DFT results

When Zn5InTe (P4/mmm, tetragonal) is calculated with DFT-HSE06, the frequency of the lowest Γ-point optical mode (negative values denote imaginary frequencies) is -34.38 cm⁻¹.
When eta-Hf3N2 is calculated with DFT-HSE06, the ΔEf is -1.5 eV/atom.
When Li3CeBi2 (P-3m1) (-0.75% biaxial strain in the (10-10) plane) is calculated with DFT-r2SCAN, the volume per atom is 24 Å3/atom. In the lab, unstrained Li3CeBi2 (P-3m1) shows a volume of 23.63 Å³/atom (200 K, diffraction).
When Ti3IrRh2 (P4/mmm, tetragonal) is calculated with PET-OMat-S (machine-learned potential), the B0 is 194 GPa.
When Sr4Y3Sc5O16 (Pm, monoclinic) is calculated with SevenNet-l3i5 (machine-learned potential), the volume per atom is 14 Å3/atom.
We ran DFT-PBEsol on SrMoF6 (C2/m) (+1.5% biaxial strain in the (100) plane, other dimensions held) and found that its N(E) within ~0.2 eV of EF is 0.890 states/eV per atom, its spin polarisation near the Fermi level is 100 %, its maximum atom-resolved spin moment is 1.645 Bohr magnetons, its strain energy is 1.787 meV atom⁻¹ and its mean in-plane stress (negative in compression) is 1.824 GPa.
When BeHg4S5 (I-4, tetragonal) is calculated with PET-OMAD-S+D3(BJ) (machine-learned potential), the volume per atom is 22 Å3/atom.
We ran WC on PdCu4Bi (F-43m, cubic) (fixed PdCu4Sb cell) and found that its N(E) within ~0.2 eV of EF is 0.382 states/eV per atom.
We ran PET-MAD-S 1.6 (machine-learned potential) on ZrTaAl4 (F-43m, cubic) and found that its B0 is 133 GPa.
When AgGaSO5 (C2/c) is calculated with MACE-MPA-0 (machine-learned potential) (remark: without LO-TO splitting), the ω_max(Γ) is 1019 cm⁻¹.
When Mo2TiSi3 (Amm2, orthorhombic) (+1.5% [010] uniaxial strain, lateral dimensions fixed) is calculated with MS-PBEl, the N(E) within ~0.2 eV of EF is 0.149 states/eV per atom, the strain energy is 3.344 meV atom⁻¹ and the uniaxial stress (tension positive) is 5.299 GPa.
We ran HSE12s on YAgNiB2C (I-4m2) and found that its calculated band gap is 0.0 eV.